Computed values

* Mn1 O6 Y2 Zn1 (C2/m), ferromagnetic: HSE calculated E_g 3.50 eV
* B2 Ba1 Rh2 (I4/mmm): r²SCAN V/N 17.5 Å^3/atom; vs measured: volume = 17.24 Å³/atom (diffraction)